Calculated properties

| compound | symmetry | functional | r2SCAN gap without the coupling [eV] | experiment |
|---|---|---|---|---|
| Ca2PbUS6 | R3 | r2SCAN | 0.65 | - |
| As2P | C2/m | r2SCAN | 1.16 | - |
| CsNbWO6 | Imma | r2SCAN | 3.13 | CsNbWO6 (alloy, Fd-3m): band gap 3.5 eV (diffuse reflectance) |
| Tl2PdI2Br4 | C2/m | r2SCAN | 0.39 | - |